Calculated properties

MgHgIn (I4mm) / DFT-r2SCAN / spectral width of the hyperbolic region 0.00 eV / C* value in CIELAB colour space 2 / CIELAB lightness 96 / a* 0.00 / b* color value (+ yellow, − blue) 2 / minimum plasma frequency over polarization directions 7.12 eV
As<sub>2</sub>Ge<sub>2</sub>S<sub>2</sub>Se<sub>3</sub> (P-3m1) / optB86b-vdW / calculated band-gap energy 0.59 eV
B<sub>2</sub>CsO<sub>6</sub>Ta (Cm) / DFT-r2SCAN / calculated density 4.89 g cm⁻³ / energy relative to the most stable decomposition products -19 meV per atom / cohesive energy 6.60 eV/atom
NaLi2AuS2 (Ibam) / DFT-HSE06 / mean atomic volume 18.9 Å^3/atom
antiperovskite AgFe<sub>3</sub>N / DFT-r2SCAN / maximum local moment m<sub>max</sub> 2.58 μB / magnetization 1.61 T / unsigned degree of spin polarisation at E<sub>F</sub> 79 % / magnetic energy difference ΔE = E<sub>other</sub> − E<sub>FM</sub> (lowest-energy other order) 40.5 meV per magnetic atom
C<sub>6</sub>Mg<sub>2</sub>N<sub>6</sub>Ru (P-31m) / r2SCAN+rVV10 / net magnetization 0.00 μ_B/atom
Os2NbGa (Fm-3m) / DFT-r2SCAN / mean atomic volume 14.9 Å^3/atom
BeS<sub>4</sub>Zn<sub>3</sub> (Pmm2) / DFT-r2SCAN / hole effective mass in the heaviest direction 3.96 m₀ / splitting between the top two valence bands at the VBM 0.07 eV / minimum energy separation to the next conduction band for states near the CBM 0.29 eV / smallest separation ΔE<sub>min</sub> to the next band for near-edge hole states 0.01 eV
Cu<sub>3</sub>Sr<sub>3</sub>Zn (R3m) / DFT-r2SCAN / spectral width of the hyperbolic region 0.00 eV / C* value in CIELAB colour space 10 / CIELAB lightness 83 / a* 2 / b* color value (+ yellow, − blue) 9 / minimum plasma frequency over polarization directions 3.65 eV
CsCuZrTe3 (Cmcm) / DFT-HSE06 / calculated lowest direct bandgap 0.27 eV
F<sub>4</sub>INaO (I4) / r2SCAN, of the electrons alone, at long wavelengths / refractive index n 1.356 / Δn 0.062
InPb<sub>2</sub>SnTe<sub>4</sub> (R-3m) / DFT-PBEsol / ω<sub>ln</sub> 7.3 meV / intrinsic London penetration depth 86 nm / coherence length ξ of the defect-free superconductor 135 nm / superconducting gap variation over the Fermi surface 20 % / λ × mean-squared phonon energy 54 meV²
NaTaO3 (Fd-3m) / DFT-r2SCAN / heat of formation -2.79 eV/atom [observed: NaTaO3 (orthorhombic perovskite, Pnma): formation enthalpy -1378 kJ/mol (powder, 298 K, oxide melt solution calorimetry with thermochemical cycle)]
LuAlCO (P-3m1) / DFT-r2SCAN / heat of formation -1.88 eV/atom
AuK<sub>3</sub>S<sub>2</sub> (R-3c) / r2SCAN+rVV10 / net magnetization 0.00 μ_B/atom
NaLi2AlAs2 (I-42d) / r2SCAN+rVV10 / net magnetization 0.00 μ_B/atom
H<sub>2</sub>RhTi<sub>2</sub> (I4/mmm) / DFT-PBE / heat of formation -0.50 eV/atom
AuK<sub>3</sub>Se<sub>2</sub> (R-3c) / r2SCAN+rVV10 / calculated density 3.85 g cm⁻³ / energy relative to the most stable decomposition products -48 meV per atom / cohesive energy 3.09 eV/atom
Ba<sub>3</sub>CaO<sub>6</sub>Sr<sub>2</sub> (Pmm2) / r2SCAN, of the electrons alone, at long wavelengths / refractive index n 1.926 / Δn 0.016
wurtzite InP (P63mc) / r2SCAN+rVV10 with independent particles and HSE06's gap, at long wavelengths / static birefringence Δn (IPA) 0.032 / index of refraction n(λ → ∞) at the independent-particle level 2.98 [observed: InP (F-43m): refractive index 3.17 (at 1500 nm)]
CsNa<sub>2</sub>PS<sub>4</sub> (Pmn2<sub>1</sub>) / DD-RSH-CAM with spin-orbit coupling / calculated DD-RSH-CAM E<sub>g</sub>(min. direct) − E<sub>g</sub>(fundamental) 0.09 eV
Cs<sub>2</sub>Ni<sub>3</sub>S<sub>4</sub> (Fmmm) / r2SCAN+rVV10 / calculated Kane energy E<sub>P</sub> of the lowest direct interband transition 0.02 eV
S<sub>2</sub>ScY (P-6m2) / DFT-r2SCAN / heat of formation -2.18 eV/atom
BF<sub>6</sub>Lu (I-4) / DFT-r2SCAN / net magnetization 0.00 μ_B/atom